First-principles data

When LaCu₂Ge₂ (space group No. 139) is calculated with PBEsol, the theoretical Eg is 0.0 eV.

We ran HSE06 on a (010)-oriented TaVO₅ surface (space group No. 11) (9.3 Å thick film) and found that its theoretical Eg is 2.6 eV.

We ran r2SCAN+rVV10 on a sheet of Sn2S3Se (space group Pm) (2 layers) and found that its theoretical Eg is 1.3 eV.

We ran PBEsol on ScAlN2 (space group R-3m) and found that its theoretical Eg is 0.7 eV.

When Mg₂Zn₃S₅ (space group No. 160) is calculated with HSEsol, the theoretical Eg is 3.5 eV.

We ran PBEsol0 on GeBi₂Te₄ (space group No. 160) (remark: doubtful: the step to a band edge, which was taken from another method's bands, may not hold here) and found that its theoretical Eg is 0.9 eV. When GeBi2Te4 (alloy, R-3m) is measured, the band gap is 0.18 eV (10 K, photon-energy-dependent ARPES).

When ilmenite-type MgSnO₃ (space group No. 148) is calculated with HSE06@PBE, the theoretical Eg is 4.4 eV. In experiments on MgSnO3 (phase not stated), the optical gap is 3.38 eV (film, direct allowed, spray-deposited from 1:1 Mg:Sn solution, annealed at 500 C, Tauc plot).

When a (11-20)-oriented CdHgS₂ surface (space group No. 156) (4.2 Å thick film) is calculated with RPBE, the theoretical Eg is 1.9 eV.

When TiSnS2Se2 (space group P2/m) is calculated with r2SCAN+rVV10, the theoretical Eg is 0.0 eV.

When AlN (space group Fm-3m) is calculated with r2SCAN, the theoretical Eg is 5.5 eV. As measured, AlN (adamantine, P63mc) has a band gap of 6.2 eV (300 K).

When a (001)-oriented ZrTiN₂ surface (space group No. 59) (12.4 Å thick film) is calculated with PBE, the theoretical Eg is 0.0 eV.

When CuAu-ordered AlInAs₂ is calculated with PBEsol, the theoretical Eg is 0.6 eV.

We ran vdW-DF-cx on In3AlO6 (space group R3) and found that its theoretical Eg is 1.7 eV.

When a (001)-oriented β-Na₃SbS₄ surface (14.2 Å thick film) is calculated with HSE06@PBE, the theoretical Eg is 3.1 eV.

When a freestanding sheet of GeSiO₃ (space group No. 148) (number of layers: 2) is calculated with HSE06@PBE, the theoretical Eg is 4.2 eV.

When GaAl₅P₂As₄ (space group No. 8) is calculated with PBEsol+D3(BJ), the theoretical Eg is 1.3 eV.

We ran r2SCAN on vacancy-ordered double perovskite Rb2SnBr6 (space group Fm-3m) and found that its theoretical Eg is 1.7 eV.

When K₄Li₂AsP (space group No. 38) is calculated with HSE06, the theoretical Eg is 1.4 eV.

We ran HSE06@PBE on the (11-20) surface of Zn2STe (space group R3m) (6.1 Å film) and found that its theoretical Eg is 2.6 eV. Experiment gives bulk ZnS0.5Te0.5 (alloy) a band gap of 2.36 eV.

We ran HSE06@PBE on HgP₄ (space group No. 14) and found that its theoretical Eg is 1.2 eV.

We ran rSCAN on a (0001) slab of MgAl₂ (~7 Å slab cut parallel to {111} of the cubic parent structure, with Tl occupying the outermost Al sites) and found that its theoretical Eg is 0.0 eV.

We ran PBE0@PBE on SnGe2SiO8 (space group Pm) and found that its theoretical Eg is 4.5 eV.

When a freestanding sheet of W₂Se₃S (space group No. 8) (number of layers: 2) is calculated with LDA, the theoretical Eg is 1.2 eV.

We ran SCAN on Hf₂NbTa₂C₅ (space group No. 44) and found that its theoretical Eg is 0.0 eV.

We ran HSE03 on a (11-20) film of BeSiP2 (about 11 Å thick (on the ordered crystal's own axes)) and found that its theoretical Eg is 0.6 eV.

We ran r2SCAN on CuZn (space group R-3m) and found that its theoretical Eg is 0.0 eV. Experiment gives CuZn (Pm-3m) a band gap of 0 eV (metallic, no gap).

When a (001)-oriented GeO₂ surface (space group No. 96) (9.1 Å thick film) is calculated with PBE, the theoretical Eg is 1.9 eV. When bulk GeO2 (rutile, P42/mnm) is measured, the band gap is 4.6 eV (single crystal, spectroscopic ellipsometry).

We ran HSE06@PBE on the (010) surface of GaAl2Sb3 (space group Imm2) (13.2 Å film) and found that its theoretical Eg is 1.1 eV.

We ran HSE06@PBE on a (010)-oriented Cd₂ZnS₂Se surface (space group No. 44) (6.1 Å thick film) and found that its theoretical Eg is 2.6 eV.

When a (001)-oriented SnS₂ surface (space group No. 227) (7.9 Å thick film) is calculated with PBE0@PBE, the theoretical Eg is 2.6 eV. In experiments on bulk SnS2 (P-3m1), the band gap is 2.28 eV (single crystal, XPS and inverse photoemission).

We ran PBEsol on NaLiTaNbO₆ (space group No. 146) and found that its theoretical Eg is 3.2 eV.

When ZnSiN₂ (space group No. 14) is calculated with HSE06@PBE, the theoretical Eg is 4.4 eV.